Calculated properties

* α-Bi: PBEsol mean atomic volume 34.4 Å^3/atom [measured: volume 35.38 Å³/atom (diffraction)]
* orthorhombic Al$_3$CoNiRh (Immm, No. 71): LDA net magnetization 0.00 μ_B/atom
* B$_3$NP$_2$, nanosheet: GFN1-xTB (tight binding) average two-dimensional elastic modulus E$_{2D}$ 157.4 N/m
* hexagonal BiClTe (P6$_3$mc, No. 186), nanosheet, thickness 1 layer: PBE+D3(BJ) cleavage energy E$_{cl}$ 0.30 J/m^2
* ScLa2FeO6 (R-3): PBE+U (remark: not the ground state; doubtful) electron band mass 1.85 mₑ
* Ge3Si3N8 (R-3m), Ga substituting for Si, 1 in 6: PET-OMAD-S (machine-learned potential) ΔE$_{sub}$ 3.60 eV
* BeZnO2 (P3m1), Cu substituting for Be, 1 in 9: PBE net spin magnetization integrated over the cell 1 μB, largest on-site spin moment 0.550 μB
* orthorhombic AgCa(001) surface (Cmcm, No. 63), t$_{film}$ = 7.0 Å: r2SCAN+rVV10 theoretical energy band gap 0.00 eV